First-principles data

1. tetragonal BaAg₂O₂ (I4₁/amd): the Bethe-Salpeter equation (on r2SCAN's bands) BSE binding energy of the lowest singlet exciton 0.238 eV
2. Be2Br3F (P-31m): PBEsol enthalpy of formation -1.6 eV per atom
3. trigonal Lu₂IrH₃I₂ (P3m1): PBE computed band gap 0.0 eV
4. GaAsO4 (C2221): r2SCAN+rVV10 total magnetic moment per atom 0.0 μ_B/atom
5. PdSe6Br2 (P-1): r2SCAN with independent particles and HSE06's gap theoretical maximum solar cell efficiency for a film 50 nm thick 12.3 %
6. LaAgCd (P-62m): r2SCAN volume 26 Å3/atom
7. double perovskite Rb₂NaInF₆: HSE06, of the electrons alone, at long wavelengths linear birefringence 0.000, RI 1.420
8. orthorhombic MgCuAl (Pnma): r2SCAN+rVV10 enthalpy of formation -0.2 eV per atom
9. tetragonal ZnAl₂S₄ (I4̄2m): r2SCAN volume 21 Å3/atom; vs experimental value: ZnAl2S4 (Fd-3m): volume 17.88 Å³/atom (diffraction)
10. tetragonal CaZnN (P4/nmm): r2SCAN+rVV10 D_calc 4.29 g cm⁻³, energy above the lowest-energy combination of other phases 140 meV atom⁻¹, cohesive energy 3.53 eV per atom, total DOS at the Fermi energy 0.42 per eV per atom
11. Rh6In2Sn3B2 (P-62m): r2SCAN D_calc 9.64 g cm⁻³, energy above the lowest-energy combination of other phases 13 meV atom⁻¹, cohesive energy 5.05 eV per atom, total DOS at the Fermi energy 0.29 per eV per atom
12. triclinic C₆H₄O₄N₄ (P1̄): HSE06+D3 computed band gap 2.5 eV
13. monoclinic AuC₄N₃ (P2₁/m): r2SCAN+D4 D_calc 3.55 g cm⁻³, energy above the lowest-energy combination of other phases 595 meV atom⁻¹
14. orthorhombic Sr(N₃)₂ (Ccce): r2SCAN total magnetic moment per atom 0.0 μ_B/atom
15. Pb2InTaO6 (R3): a calculation of effective masses (r2SCAN on HSE06's structure, without spin-orbit coupling) r2SCAN-calculated average mh* 1.76 m_0, electron density-of-states effective mass 0.84 m_0, smallest principal value of the conduction-band effective mass tensor 0.38 m_0, effective electron mass mn* in the direction of largest mass 0.41 m_0, energy separation to the next conduction band at the CBM 1.20 eV, valence-band DOS effective mass 4.89 m_0
16. Ti5ON4 (R-3m): r2SCAN Allen-Dynes logarithmic average frequency ωln calculated with the r2SCAN functional 22.7 meV, London penetration depth λL in the clean limit 49 nm, clean-limit coherence length (r2SCAN) 11 nm, relative width of the superconducting gap distribution on the Fermi surface (r2SCAN functional) 37 %, twice the first moment of the Eliashberg function α²F(ω) in r2SCAN 1397 meV²